DFT results

Experimentally, FeCr2Se4 (C2/m) has an ordered moment of 3.4 μB (monoclinic, for Fe, neutron diffraction). Within r2SCAN+rVV10, FeCr2Se4 (space group C2/m) is found to have a largest atomic moment of 3.38 μB, a magnetisation of 0.00 T and a lead of parallel spins over the best other order of -32 meV per magnetic atom.

Within r²SCAN, Li₃NaO₅W (space group P1̄, triclinic) is found to have a magnetic moment of 0.00 μB per atom.

Br₂FIMn₂ (space group Cm, monoclinic) was studied in r2SCAN+rVV10, where its formation energy equals -1.43 eV per atom.

MnO₆ReSr₂ (space group I4/mmm, tetragonal) was studied in r²SCAN, where its density equals 6.85 g/cm³, its energy above competing phases equals 4 meV/atom, its cohesive energy equals 5.64 eV/atom and its states at Fermi level equals 0.20 per eV per atom.

Experimentally, RbFeO2 (Pbca) has an ordered moment of 3.925 μB (for Fe, neutron powder diffraction). RbFeO2 (space group Pna21) was studied in r2SCAN+U, where its largest atomic moment equals 3.67 μB, its magnetisation equals 0.00 T and its lead of parallel spins over the best other order equals -332.7 meV per magnetic atom.

LaS₃Sb₃U₂ (space group P4/nmm, tetragonal) was studied in r²SCAN, where its density equals 7.83 g/cm³, its energy above competing phases equals 3 meV/atom, its cohesive energy equals 4.96 eV/atom and its states at Fermi level equals 0.39 per eV per atom.

CoMnO₄Rb₂ (space group I4̄, tetragonal) was studied in r2SCAN+U, where its density equals 4.53 g/cm³ and its states at Fermi level equals 0.05 per eV per atom.

BaCaDy₂SSe₄ (space group Cmc2₁, orthorhombic) was studied in GGA-PBE (remark: 4f moments left out), where its magnetic moment equals 0.00 μB per atom.